Calculated properties

SnGe3Si6 (I-4m2), -1% uniaxial strain along [110] by HSE06 => calculated minimum direct energy gap 0.835 eV, ΔE vs. the undeformed cell 0.785 meV per atom, σ (uniaxial, tension positive) -1.127 GPa
Ca4HfGe3O12 (No. 2) by LDA => calculated minimum direct energy gap 3.319 eV
InAl3Ga3P4Sb3 (Cm) by optB88-vdW => calculated minimum direct energy gap 0.355 eV
ordered AlAs0.5Sb0.5 (No. 160) by B3PW91 => calculated minimum direct energy gap 1.734 eV
hexagonal WSi2 (P6222), +1% uniaxial strain along [1-100], other dimensions held by sX-LDA => calculated minimum direct energy gap 0.870 eV
Sc2InN3 (P-3m1), -0.5% uniaxial strain along [0001] by evGW0@PBEsol => calculated minimum direct energy gap 3.477 eV
Rb3Ag2I5 (No. 71) by HSE06 => calculated minimum direct energy gap 3.521 eV
RbMgTlF4 (No. 107), (001)-plane biaxial strain: -2.4% by HSE06 => calculated minimum direct energy gap 5.163 eV
LaYO3 (P-3m1), +2% uniaxial strain along [0001], other dimensions held by LDA => calculated minimum direct energy gap 3.913 eV
NaSr2NSe (No. 123) by CAM-B3LYP => calculated minimum direct energy gap 3.680 eV, median optical transition energy 8.913 eV
ordered In0.5Al0.5As0.5Sb0.5 (No. 25), at p = 1 GPa by M06-SX => calculated minimum direct energy gap 0.965 eV
SnTiO3 (No. 11), (010)-plane biaxial strain: +2.4% by optB88-vdW => calculated minimum direct energy gap 2.238 eV
ordered In0.5Ga0.5Sb (No. 31) by HSE06 => calculated minimum direct energy gap 0.322 eV; vs measured: In0.5Ga0.5Sb (alloy, F-43m): band gap = 0.43 eV
B5N4P (No. 119) by HSE06 => calculated minimum direct energy gap 2.413 eV
ordered CdAl0.75Ga0.25AsO (No. 1), in the unit cell of Mg4Al3GaAs4O4 by DD-r2SCANH+SOC => calculated minimum direct energy gap 1.680 eV
Ca3Sn2PbS6 (No. 12) by optB86b-vdW (remark: doubtful: the gap is so narrow that the bands may be crossed or inverted) => calculated minimum direct energy gap 0.046 eV
chalcopyrite CuInSe2, uniaxial [110] strain of +0.8% by HSE06 => calculated minimum direct energy gap 0.763 eV; vs measured: unstrained CuInSe2 (chalcopyrite, I-42d): band gap = 1.04 eV (300 K)
GaAlN2 (P4/nmm), at 10 GPa by SCAN => calculated minimum direct energy gap 3.142 eV
AlBiO3 (C2/m), -1% biaxial strain in the (001) plane by DD-r2SCANH => calculated minimum direct energy gap 4.880 eV
wurtzite BP, uniaxial [0001] strain of -0.8% by GFN1-xTB (tight binding) => calculated minimum direct energy gap 2.589 eV; vs measured: BP (F-43m): smallest direct gap = 4.25 eV (film, photo- and electroreflectance)
LiBiS2 (R-3m), +1.5% biaxial strain in the (0001) plane by evGW@r2SCAN => calculated minimum direct energy gap 2.155 eV
RaNiBr6 (No. 166), in the unit cell of RaPdBr6 by HSE06 (remark: doubtful) => calculated minimum direct energy gap 0.838 eV
BeCdZn2S4 (No. 160) by HSE06 => calculated minimum direct energy gap 2.887 eV
ordered In0.25Ga0.5Al0.25As (No. 25), (001)-plane biaxial strain: -1.6% by r2SCANh => calculated minimum direct energy gap 1.434 eV